Calculated properties

TiNb$_3$Al$_8$ (P4mm, No. 99) | r²SCAN | volume: 16.0 Å³ per atom
HfNiSn (P42/mmc) | r²SCAN | volume: 19.1 Å³ per atom [measured: HfNiSn (F-43m): volume 18.77 Å³/atom (diffraction)]
ThPt$_3$ (Pm$\bar{3}$m, No. 221) | r²SCAN | volume: 18.8 Å³ per atom
Ra$_4$CuAsS$_3$ (P4/nmm, No. 129) | r²SCAN | volume: 33.3 Å³ per atom
ZrTa$_4$S (P4/nmm, No. 129) | r²SCAN | volume: 18.3 Å³ per atom
LiZnAlAs$_2$ (P$\bar{4}$m2, No. 115) | r²SCAN | volume: 19.3 Å³ per atom
TaNbInC (P$\bar{3}$m1, No. 164) | r²SCAN | volume: 16.0 Å³ per atom
K$_3$TlTiO$_2$F$_4$ (Cm, No. 8) | r2SCAN+rVV10 | volume: 16.6 Å³ per atom
Nb$_4$MoO$_{13}$ (Pm, No. 6) | r²SCAN | volume: 14.2 Å³ per atom
Hf$_5$Au$_4$ (I4/mmm, No. 139) | r²SCAN | volume: 19.7 Å³ per atom
TiGe$_2$F$_8$ (C2/c, No. 15) | r2SCAN+U+rVV10 | volume: 14.1 Å³ per atom
NiRuPt$_4$ (P3m1, No. 156) | r²SCAN | volume: 14.4 Å³ per atom
Ba$_2$HfO$_4$ (I4/mmm, No. 139) | r2SCAN+rVV10 | volume: 16.6 Å³ per atom
Ba$_3$Ga$_3$Ge$_2$NbO$_{14}$ (P321, No. 150) | r²SCAN | volume: 14.7 Å³ per atom
Ag$_3$(SO$_4$)$_4$ (P$\bar{1}$, No. 2) | r²SCAN | volume: 14.2 Å³ per atom
AgPdO$_2$ (I4$_1$/amd, No. 141) | r²SCAN | volume: 13.5 Å³ per atom
Cu3MoAsSe3 (Cmc21) | r²SCAN | volume: 21.8 Å³ per atom
rubidium niobate (RbNbO$_3$) (P2/c, No. 13) | r²SCAN | volume: 17.4 Å³ per atom [measured: RbNbO3 (P-1): volume 17.27 Å³/atom (diffraction)]
BaY2Hf4Te12 (C2/m) | r²SCAN | volume: 36.4 Å³ per atom
Sc$_4$Zr$_5$C$_8$ (P$\bar{1}$, No. 2) | r²SCAN | volume: 14.0 Å³ per atom
Nb16N17 (Pmm2) | r²SCAN | volume: 10.8 Å³ per atom
Cs$_2$LiMgAsSe (C2/m, No. 12) | optB86b-vdW | volume: 29.7 Å³ per atom
NaCa$_3$Al$_9$Te$_{16}$ (P1, No. 1) | r²SCAN | volume: 31.6 Å³ per atom
Fe$_{10}$O$_{11}$ (C2, No. 5) | r2SCAN+U+rVV10 | volume: 10.6 Å³ per atom